Computed values

| Compound | Space group | Case | Theory | Calculated band gap [eV] | experiment |
|---|---|---|---|---|---|
| GaAl2As2Sb | P3m1 | (11-20) surface, 4.1 Å film | HSE06 | 2.32 | - |
| hexagonal BP | P6₃/mmc | two-dimensional crystal, 1 ML | LDA | 0.83 | bulk BP (F-43m): band gap = 2.0 eV (300 K) |